Simulation summary

Pb2 S1 Se1 (space group P4/nmm) / HSE06 / calculated smallest valence-to-conduction band gap at the same k-point 0.780 eV; vs observed: PbS0.5Se0.5 (alloy, Fm-3m): band gap 0.33 eV (300 K)
Cd5 Pb1 Se6 (space group P3m1), under biaxial strain of +2.4% in the (0001) plane / HSE06@PBE / calculated smallest valence-to-conduction band gap at the same k-point 1.550 eV
α-LiAlO2 (space group R-3m), under biaxial strain of +1.5% in the (0001) plane / PBE / calculated smallest valence-to-conduction band gap at the same k-point 6.184 eV
Mg1 O6 Y2 Zr1 (space group P2_1/c) / HSE06@PBE / calculated smallest valence-to-conduction band gap at the same k-point 5.947 eV
sinoite (Si2N2O), under biaxial strain of -1% in the (001) plane / HSE06@PBE / calculated smallest valence-to-conduction band gap at the same k-point 6.813 eV
Al1 Ga2 P3 (space group I-4m2), at a pressure of 2 GPa / LDA / calculated smallest valence-to-conduction band gap at the same k-point 1.647 eV
rock-salt BaSe (space group Fm-3m), at a pressure of 0.5 GPa / GW (G0W0@LDA) / calculated smallest valence-to-conduction band gap at the same k-point 3.200 eV; vs observed: BaSe (NaCl structure, Fm-3m) at ambient pressure: smallest direct gap 3.66 eV (2 K, at X)
Fe2 Hf1 O6 Sr1 (space group R3), under biaxial strain of +3% in the (0001) plane / r2SCANh / calculated smallest valence-to-conduction band gap at the same k-point 3.163 eV / maximum site-projected spin moment 4.101 μB
SnSi7 (space group P-43m), +1.5% uniaxial strain along [110] / HSE06@PBE / calculated smallest valence-to-conduction band gap at the same k-point 0.647 eV
As2 Cd2 O7 (space group C2/m), fixed Mg2As2O7 cell / r2SCAN / calculated smallest valence-to-conduction band gap at the same k-point 3.152 eV
B1 LiBr, at a pressure of 6 GPa / r2SCAN / calculated smallest valence-to-conduction band gap at the same k-point 6.871 eV; vs observed: LiBr (NaCl structure, Fm-3m) at ambient pressure: band gap 7.6 eV
Ge1 Si1 (space group R-3m) / PBE / calculated smallest valence-to-conduction band gap at the same k-point 0.805 eV
Ba1 Hf1 O6 Pb1 Zr1 (space group Pmm2) / HSEsol / calculated smallest valence-to-conduction band gap at the same k-point 5.047 eV
Ge1 N8 Si5 (space group I-4), under biaxial strain of -2% in the (110) plane / PBEsol / calculated smallest valence-to-conduction band gap at the same k-point 3.771 eV
Bi1 Ge2 Sb1 Se4 Te1 (space group Cm), under biaxial strain of -2.4% in the (100) plane / HSE06@PBE / calculated smallest valence-to-conduction band gap at the same k-point 0.439 eV
B2 Ga1 In1 N4 (space group P3m1) / HSE06 / calculated smallest valence-to-conduction band gap at the same k-point 2.020 eV
cubic KAlO2 / HSE06@PBE / calculated smallest valence-to-conduction band gap at the same k-point 4.521 eV
Ba2 O6 Sn1 Zr1 (space group P4/mmm) / HSE06@PBE / calculated smallest valence-to-conduction band gap at the same k-point 4.302 eV; vs observed: BaZr0.5Sn0.5O3 (alloy, Pm-3m): band gap 4.2 eV (UV-vis diffuse reflectance at room temperature)
C5 Si4 Sn1 (space group R3m) / PBE+D3(BJ) / calculated smallest valence-to-conduction band gap at the same k-point 2.654 eV
As2 Cu3 I2 Ta1 (space group Cmm2), +1.5% biaxial strain in (010), no Poisson relaxation / r2SCAN / calculated smallest valence-to-conduction band gap at the same k-point 1.008 eV
Ca3 O1 Sn1 (space group Pm-3m), fixed Sr3SnO cell / HSEsol / calculated smallest valence-to-conduction band gap at the same k-point 0.633 eV
Al1 Ga1 In1 P3 (space group Cm), +1% [010] uniaxial strain / PBE0@PBE / calculated smallest valence-to-conduction band gap at the same k-point 3.108 eV
Al1 Cu2 Ga1 Se4 (space group I-4) / PBE / calculated smallest valence-to-conduction band gap at the same k-point 0.382 eV
Hg3 S2 Te1 (space group C2), under biaxial strain of +2.4% in the (100) plane / PBE+D3 / calculated smallest valence-to-conduction band gap at the same k-point 0.505 eV
PbSnS2, sheet, -0.75% biaxial strain in its plane / HSE06@PBE / calculated smallest valence-to-conduction band gap at the same k-point 1.964 eV
cubic K2SiF6 (space group Fm-3m), +0.8% [001] uniaxial strain / HSE06@PBE / calculated smallest valence-to-conduction band gap at the same k-point 9.429 eV; vs observed: unstrained K2SiF6 (Fm-3m): optical gap 9.6 eV (powder, 7.3 K, exciton peak in synchrotron VUV luminescence excitation spectrum)
Al1 B1 N3 Sc1 (space group P3m1) / r2SCAN0 / calculated smallest valence-to-conduction band gap at the same k-point 5.120 eV
Ge1 O4 Si1 (space group P2) / PBEsol / calculated smallest valence-to-conduction band gap at the same k-point 4.267 eV
Cl4 F2 Zr3, free-standing 2D crystal / AM05 / calculated smallest valence-to-conduction band gap at the same k-point 1.294 eV
Be1 F6 Pd1 (space group R-3) / PBE / calculated smallest valence-to-conduction band gap at the same k-point 1.509 eV
Li2BiNbO6 (space group R-3), at 6 GPa / HSE06@PBE / calculated smallest valence-to-conduction band gap at the same k-point 3.285 eV
Ge2 Se3 Sn1 (space group C2/m), at a pressure of 6 GPa / PBEsol0 (remark: doubtful: the gap is so narrow that the bands may be crossed or inverted) / calculated smallest valence-to-conduction band gap at the same k-point 0.111 eV